Computed values

r2SCAN meta-GGA predicts that Rh2NiInB (P4/mmm) has a lattice parameter along the a axis of 4.109 Å, a cell length c of 3.887 Å, a crystallographic density Dx of 9.873 g/cm^3 and an average nearest-neighbor distance of 2.165 Å.
HSE06 hybrid DFT gives rhombohedral NaLi₂BiBr₆ (R3) a lattice parameter along the a axis of 7.137 Å, a cell length c of 19.46 Å, a crystallographic density Dx of 4.207 g/cm^3 and an average nearest-neighbor distance of 2.729 Å.
r2SCAN meta-GGA gives rhombohedral CsAcSe₂ (R-3m) a lattice parameter along the a axis of 4.628 Å, a cell length c of 25.24 Å, a crystallographic density Dx of 5.509 g/cm^3, an average nearest-neighbor distance of 3.282 Å and a mean nearest-neighbour (NN) distance of selenium for a coordination number of 3 of 3.144 Å.
r2SCAN meta-GGA predicts that Pt2AgAu5 (I4/mmm) (-2% uniaxial strain along [110]) has a lattice parameter along the a axis of 5.756 Å, a cell length c of 8.131 Å, a crystallographic density Dx of 18.29 g/cm^3, an average nearest-neighbor distance of 2.855 Å, a shortest Ag–neighbor distance in the first coordination shell of 2.855 Å and a first-shell Ag bond distance (max.) of 2.897 Å.
r2SCAN meta-GGA predicts that orthorhombic SrHfO₃ (Cmcm) (+1% biaxial strain in the (001) plane) has a lattice parameter along the a axis of 8.212 Å, a unit-cell edge length b of 8.309 Å, a cell length c of 8.122 Å, a crystallographic density Dx of 7.530 g/cm^3, an average nearest-neighbor distance of 2.191 Å and a shortest Sr–neighbor distance in the first coordination shell of 2.549 Å. In the lab, unstrained SrHfO3 (perovskite) shows a density of 7.74 g/cm³ (from unit-cell volume).
r2SCAN meta-GGA predicts that θ-MnN (I4/mmm) (+3% uniaxial strain along [110]) has a lattice parameter along the a axis of 3.005 Å, a cell length c of 4.125 Å, a crystallographic density Dx of 6.152 g/cm^3, an average nearest-neighbor distance of 2.063 Å, a shortest N–neighbor distance in the first coordination shell of 2.063 Å and a first-shell N bond distance (max.) of 2.168 Å. When unstrained MnN (I4/mmm) is measured, a = 2.994, c = 4.175 Å (synchrotron powder X-ray diffraction).
r2SCAN+rVV10 gives monoclinic TeS₂ (C2) a lattice parameter along the a axis of 7.898 Å, a unit-cell edge length b of 4.174 Å, a cell length c of 4.914 Å, a crystallographic density Dx of 3.930 g/cm^3, an average nearest-neighbor distance of 2.206 Å and an angle β between the conventional lattice vectors a and c of 90.19 °.
r2SCAN meta-GGA predicts that orthorhombic Ca₂PdNiZn (Imm2) (at 20 GPa) has a lattice parameter along the a axis of 3.988 Å, a unit-cell edge length b of 7.935 Å, a cell length c of 5.207 Å, a crystallographic density Dx of 6.262 g/cm^3, an average nearest-neighbor distance of 2.513 Å and a shortest Pd–neighbor distance in the first coordination shell of 2.494 Å.
r2SCAN meta-GGA gives rhombohedral Li₇TaO₆ (R3) (+1.2% biaxial strain in the (0001) plane) a lattice parameter along the a axis of 5.582 Å, a cell length c of 14.46 Å, a crystallographic density Dx of 4.157 g/cm^3, an average nearest-neighbor distance of 1.935 Å, a shortest Ta–neighbor distance in the first coordination shell of 1.985 Å and a first-shell Ta bond distance (max.) of 2.034 Å.
HSE06 hybrid DFT gives tetragonal SrLi₂SiTe₄ (I-42m) (+0.8% biaxial strain in the (001) plane) a lattice parameter along the a axis of 7.513 Å, a cell length c of 8.561 Å, a crystallographic density Dx of 4.398 g/cm^3, an average nearest-neighbor distance of 2.712 Å, a shortest Sr–neighbor distance in the first coordination shell of 3.521 Å and a first-shell Sr bond distance (max.) of 3.549 Å.
r2SCAN meta-GGA gives orthorhombic BaSr₂CaSe₄ (Cmmm) (-0.75% biaxial strain in the (010) plane) a lattice parameter along the a axis of 8.829 Å, a unit-cell edge length b of 12.60 Å, a cell length c of 4.406 Å, a crystallographic density Dx of 4.530 g/cm^3, an average nearest-neighbor distance of 3.072 Å and a shortest Sr–neighbor distance in the first coordination shell of 3.120 Å.
r2SCAN+rVV10 predicts that monoclinic Sn₂Ge₂Se₃Te (Pm) (+3% uniaxial strain along [010]) has a lattice parameter along the a axis of 4.596 Å, a unit-cell edge length b of 4.146 Å, a cell length c of 11.38 Å, a crystallographic density Dx of 5.724 g/cm^3, an average nearest-neighbor distance of 2.655 Å and a shortest Ge–neighbor distance in the first coordination shell of 2.545 Å.
r2SCAN meta-GGA predicts that hexagonal BaCdSn (P6₃/mmc) has a lattice parameter along the a axis of 4.950 Å, a cell length c of 9.739 Å, a crystallographic density Dx of 5.921 g/cm^3 and an average nearest-neighbor distance of 3.157 Å.
r2SCAN+D3(BJ) gives trigonal ZnAl₂SnO₆ (P-3m1) (+2.4% biaxial strain in the (0001) plane) a lattice parameter along the a axis of 3.163 Å, a cell length c of 12.81 Å, a crystallographic density Dx of 4.997 g/cm^3, an average nearest-neighbor distance of 1.895 Å, a shortest Zn–neighbor distance in the first coordination shell of 2.126 Å and a first-shell Zn bond distance (max.) of 2.126 Å.
HSE06 hybrid DFT gives orthorhombic CsRb₂KH₄ (Cmmm) a lattice parameter along the a axis of 8.555 Å, a unit-cell edge length b of 12.07 Å, a cell length c of 4.254 Å, a crystallographic density Dx of 2.623 g/cm^3 and an average nearest-neighbor distance of 2.965 Å.
DFT (PBEsol) gives Ni2AuCu (C2/m) a lattice parameter along the a axis of 5.179 Å, a unit-cell edge length b of 5.181 Å, a cell length c of 3.659 Å, a crystallographic density Dx of 12.78 g/cm^3, an average nearest-neighbor distance of 2.588 Å and a mean nearest-neighbour (NN) distance of copper for a coordination number of 12 of 2.589 Å.
r2SCAN meta-GGA predicts that hexagonal AuZn₅ (P-62m) has a lattice parameter along the a axis of 4.787 Å, a cell length c of 4.386 Å, a crystallographic density Dx of 9.996 g/cm^3, an average nearest-neighbor distance of 2.706 Å, a shortest Zn–neighbor distance in the first coordination shell of 2.701 Å and a first-shell Zn bond distance (max.) of 2.832 Å.
DFT (PBEsol) gives rhombohedral RbLaSe₂ (R-3m) a lattice parameter along the a axis of 4.411 Å, a cell length c of 23.53 Å, a crystallographic density Dx of 4.804 g/cm^3 and an average nearest-neighbor distance of 3.115 Å. Experimentally, RbLaSe2 (R-3m) has a = 4.431, c = 23.71 Å (153 K, diffraction).
DFT (PBEsol) gives tetragonal NaFeI₄ (I-4) a lattice parameter along the a axis of 6.765 Å, a cell length c of 11.19 Å, a crystallographic density Dx of 3.803 g/cm^3 and an average nearest-neighbor distance of 2.619 Å.
HSE06 hybrid DFT gives tetragonal Sr₂IrH₅ (I4mm) a lattice parameter along the a axis of 5.328 Å, a cell length c of 7.837 Å, a crystallographic density Dx of 5.560 g/cm^3 and an average nearest-neighbor distance of 1.936 Å. Experiment gives Sr2IrH5 (fluorite-type metal lattice, Fm-3m) a density of 5.46 g/cm³.
DFT (PBEsol) gives TbCo2Si2 (I4/mmm) a lattice parameter along the a axis of 3.825 Å, a cell length c of 9.643 Å, a crystallographic density Dx of 7.838 g/cm^3, an average nearest-neighbor distance of 2.392 Å and a mean nearest-neighbour (NN) distance of cobalt for a coordination number of 4 of 2.246 Å. When it is measured, a = 3.896, c = 9.766 Å (ThCr2Si2 type, powder).
r2SCAN meta-GGA gives ferroelectric LiNbO₃ (R3c) a lattice parameter along the a axis of 5.132 Å, a cell length c of 13.88 Å, a crystallographic density Dx of 4.651 g/cm^3, an average nearest-neighbor distance of 1.913 Å, a shortest Li–neighbor distance in the first coordination shell of 2.047 Å and a first-shell Li bond distance (max.) of 2.235 Å. Experiment gives it a = 5.148, c = 13.863 Å (single crystal, congruent composition) and a density of 4.64 g/cm³ (298 K).
HSE06 hybrid DFT predicts that tetragonal MgCdGe₂As₄ (I-4) has a lattice parameter along the a axis of 5.974 Å, a cell length c of 11.21 Å, a crystallographic density Dx of 4.829 g/cm^3, an average nearest-neighbor distance of 2.490 Å, a shortest Mg–neighbor distance in the first coordination shell of 2.615 Å and a first-shell Mg bond distance (max.) of 2.615 Å.
r2SCAN meta-GGA predicts that rhombohedral RuPt₄ (R-3m) has a lattice parameter along the a axis of 2.762 Å, a cell length c of 33.91 Å, a crystallographic density Dx of 19.60 g/cm^3 and an average nearest-neighbor distance of 2.715 Å.